Simulation summary

compound, symmetry, system, functional, remark, result, measured
Ti2N2S, P-3m1, on the lattice of Hf2N2S, HSE06, doubtful, calculated smallest direct gap 1.639 eV, -
SnPb2SSe2, P-3m1, -, HSE06, -, calculated smallest direct gap 0.440 eV, -
ordered Mg0.5Cd0.5S, P3m1, uniaxial [1-100] strain of -2%, HSE06, -, calculated smallest direct gap 2.808 eV, -
ordered GaSe0.5S0.5, R3m, "biaxial ε_∥ = +2%, (0001) plane", HSE06+D3(BJ), -, calculated smallest direct gap 1.753 eV, -
strontium hexafluorozirconate, Fm-3m, -, GW (G₀W₀@r²SCAN), -, calculated smallest direct gap 10.91 eV, -
SrSnTe2, Cm, -, GLLB-SC, -, calculated smallest direct gap 1.243 eV, -
BaCaAuAs, F-43m, using the BaCaAuSb cell parameters, TM, -, calculated smallest direct gap 0.908 eV, -
ordered Ge0.25Si0.75, R3m, -, PBE0, -, calculated smallest direct gap 2.521 eV, -
MgZn5S3Se3, P3m1, using the CdZn5S3Se3 cell parameters, r²SCANh, -, calculated smallest direct gap 2.600 eV, -
3R-WS2, R3m, -, HSE06+D3, -, calculated smallest direct gap 2.428 eV, "smallest direct gap 2.06 eV (3R, 77 K, A exciton transition energy, exciton binding not added)"
Mg2Zn3CdSe4Te2, P1, -, PBEsol, -, calculated smallest direct gap 1.311 eV, -
Rb2NaInCl6, Fm-3m, -, TASK, -, calculated smallest direct gap 4.946 eV, -
beta-trilithium antimonide, -, "(001) in-plane biaxial strain of +3%, no out-of-plane cell relaxation", HSE06, -, calculated smallest direct gap 2.688 eV, "Li3Sb (Fm-3m): smallest direct gap 3.1 eV (film, optical)"
AgCd2GaSe4, I-42m, -, evGW0@PBEsol, -, calculated smallest direct gap 1.274 eV, "AgCd2GaSe4 (Pmn21): band gap 1.7 eV (293 K, optical absorption edge)"
CaPbHf2O6, Imm2, "biaxial ε_∥ = +2%, (100) plane", BLYP, -, calculated smallest direct gap 3.499 eV, -
B4AsSb3, R3m, -, LDA, -, calculated smallest direct gap 0.902 eV, -
SnO2, Pbca, -, LDA, -, calculated smallest direct gap 1.283 eV, SnO2 (P42/mnm): band gap 3.5 eV (approximate)
PbBiVO5, P-1, at 7.5 GPa, r²SCANh, -, calculated smallest direct gap 3.758 eV, -
MgNa2SnTe4, I-4, using the MgAg2SnTe4 cell parameters, HSE06, -, calculated smallest direct gap 2.527 eV, -
Cs2KCo3Se6, C2/m, -, B1WC, -, calculated smallest direct gap 1.884 eV, -
I2Br, C2, uniaxial [010] strain of +1%, r²SCAN+D3(BJ), -, calculated smallest direct gap 1.720 eV, -
MgZnCd2Te4, Cm, "biaxial ε_∥ = -3%, (010) plane", GW (G₀W₀@r²SCAN), -, calculated smallest direct gap 2.153 eV, -
NaLiZnSe2, P3m1, -, HSE06, -, calculated smallest direct gap 2.249 eV, -
bismuth oxyselenide, I4/mmm, strained +2.4% in shear between [100] and [001], optB88-vdW, -, calculated smallest direct gap 1.239 eV, -
Sc2In2AlN5, R3m, -, LDA, -, calculated smallest direct gap 2.159 eV, -
chalcopyrite CdGeP2, I-42d, "-1.5% uniaxial strain along [001], other dimensions held", HSE06, -, "calculated smallest direct gap 1.756 eV; energy relative to the unstrained cell 1.633 meV/atom; uniaxial stress, positive in tension -1.559 GPa", "unstrained CdGeP2 (chalcopyrite, I-42d): band gap 1.8 eV (298 K)"
ordered AlAs0.8Sb0.2, I-4, uniaxial [001] strain of -0.8%, HSE06, -, calculated smallest direct gap 2.442 eV, -
BaCu2HfS4, I222, -1.2% uniaxial strain along [100], GW (G₀W₀@r²SCAN), -, calculated smallest direct gap 2.535 eV, -
ordered CdS0.5Se0.5, I-42d, -, HSEsol, -, calculated smallest direct gap 1.607 eV, -
YScIn2N4, R-3m, -0.8% uniaxial strain along [0001], TASK, -, calculated smallest direct gap 3.149 eV, -
MgTiIrTl, F-43m, -, B3LYP, -, calculated smallest direct gap 1.836 eV, -
Y2In2Se5S, Cm, -, DD-RSH-CAM, -, calculated smallest direct gap 1.511 eV, -